Calculated properties

At the HSEsol level, NaFeS$_2$ in #92 shows a total magnetic moment per atom of 0.00 μB/atom.

At the DFT (PBE) level, Ba2TiVS6 in P-3m1 (-1% biaxial strain in the (0001) plane) shows an out-of-plane strain normal to (0001) of 0.360 %.

According to vdW-DF-C09, SrReO$_3$ in #186 has a volume of 13.9 Å³/atom.

At the PET-OMAD-S (machine-learned potential) level, HfNb$_3$Si$_4$ in #25 shows a formation energy from the elements of -0.46 eV/atom.

At the PET-OMat-S (machine-learned potential) level, an isolated sheet of niobium(IV) selenide (biaxial strain ε$_∥$ = +1%) (remark: without LO-TO splitting) shows a maximum zone-center phonon frequency (no LO-TO splitting) of 273 cm⁻¹.

According to AM05, MgHgF$_4$ in #65 (remark: doubtful) has a harmonic mean of the directional hole effective masses of 1.661 mₑ.

According to DFT (PBEsol), 2H-SiGe (+1.2% uniaxial strain parallel to [11-20]) has a lattice parameter a of 3.903 Å, a unit-cell edge length c of 6.434 Å, a volumetric mass density of 3.913 g/cm³, a mean distance to the closest neighbouring atom of 2.394 Å, a shortest Si–neighbor distance in the first coordination shell of 2.394 Å and a distance from Si to its farthest first-shell neighbor of 2.412 Å.

At the rVV10 level, SrCdPF in #129 shows a second-order elastic constant C$_{33}$ of 70.53 GPa, a second-order elastic constant C$_{44}$ of 26.18 GPa, a polycrystalline Poisson's ratio ν (Hill average) of 0.282, an isotropic aggregate V$_P$ of 4.266 km/s, a shear sound speed (polycrystalline) of 2.351 km/s and a Debye temperature (elastic) of 284.7 K.

At the PBE+D3(BJ) level, an isolated sheet of BiSbSe$_2$Te (uniaxially strained by +4% along a shortest lattice vector, transverse dimensions unchanged) shows a calculated smallest direct gap of 1.043 eV.

According to DFT (PBEsol), an isolated sheet of PbMnCl$_2$I$_2$ has an EA of 4.06 eV.

At the r²SCAN+D3(BJ) level, HfZr2S3Se3 in P3m1 (-3% uniaxial strain along [11-20]) shows an elastic strain energy of 9.200 meV per atom and an axial stress under uniaxial loading (tensile positive) of -4.130 GPa.

According to DFT (PBE), Cs$_2$AgCrCl$_6$ in #164 (+2% uniaxial strain parallel to [11-20]) has a maximum spin magnetic moment on a single atom of 2.867 Bohr magnetons, an elastic strain energy of 0.469 meV per atom and an axial stress under uniaxial loading (tensile positive) of 0.310 GPa.

At the DFT (LDA) level, boron nitride in #187 (under biaxial strain of +3% in the (0001) plane, other dimensions fixed) (remark: without LO-TO splitting) shows a maximum zone-center phonon frequency (no LO-TO splitting) of 1236 cm⁻¹. Experiment gives unstrained BN (hexagonal layered (h-BN), P63/mmc) a highest zone-centre phonon of 1365 cm⁻¹ (powder, Raman spectroscopy).

According to DFT (PBEsol), Al$_4$P$_3$As in #160 (+1% uniaxial strain parallel to [11-20]) has a harmonic mean of the directional hole effective masses of 0.367 mₑ, an elastic strain energy of 0.741 meV per atom and an axial stress under uniaxial loading (tensile positive) of 1.158 GPa.

At the DFT (PBE) level, an isolated sheet of tin(II) oxide (biaxial strain ε$_∥$ = -2%) shows an EA of 2.42 eV.

At the RPBE level, Mn$_3$Sn in #194 (opposite spins on successive (0001) layers) shows an average DOS within approximately ±0.2 eV of the Fermi level of 0.688 states/eV per atom and a maximum spin magnetic moment on a single atom of 2.077 Bohr magnetons. Experimentally, Mn3Sn (P63/mmc) has an ordered moment of 3 μB (for Mn, by neutron diffraction).

At the DFT (r2SCAN) level, InGa$_3$N$_3$Sb in #156 (biaxially strained by -2.4% in the (0001) plane) shows an average DOS within approximately ±0.2 eV of the Fermi level of 0.112 states/eV per atom.

According to PBEsol+D3, zinc-blende CdTe in F-43m (+1.5% biaxial strain in the (001) plane, other dimensions held) (remark: without LO-TO splitting) has a maximum zone-center phonon frequency (no LO-TO splitting) of 142 cm⁻¹. Experiment gives unstrained CdTe (F-43m) a highest zone-centre phonon of 141 cm⁻¹ (Raman scattering).

At the HSE06@PBE level, AlB$_3$N$_3$P in #25 shows a calculated VBM–CBM gap of 2.29 eV.

According to DFT (LDA), Mg$_2$SnGeO$_6$ in #146 (remark: doubtful: it includes the strain energy of another functional's geometry) has a formation energy from the elements of -2.49 eV/atom.

According to DFT (PBEsol), PdSe in Fm-3m has an average DOS within approximately ±0.2 eV of the Fermi level of 0.595 states/eV per atom and an average Fermi velocity of 9.332 10⁵ m/s.

According to DFT (PBEsol), ScAlO3 in R-3c (at 15 GPa) has a harmonic mean of the directional hole effective masses of 0.917 mₑ.

According to DFT (PBEsol), ScTiBiAlO$_6$ in #146 (biaxially strained by -0.8% in the (0001) plane) (remark: doubtful: the cells may differ in a second way, such as a distortion that only some of them made, so their differences needn't come from the stated change) has an average DOS within approximately ±0.2 eV of the Fermi level of 0.425 states/eV per atom, a spin polarization near the Fermi level of 37.61 %, a maximum spin magnetic moment on a single atom of 0.185 Bohr magnetons, an elastic strain energy of 3.095 meV per atom and an average in-plane stress (tensile positive) of 1.198 GPa.

At the r²SCANh level, ScInAlN3 in P3m1 (-0.5% biaxial strain in the (0001) plane) shows a calculated smallest direct gap of 3.425 eV.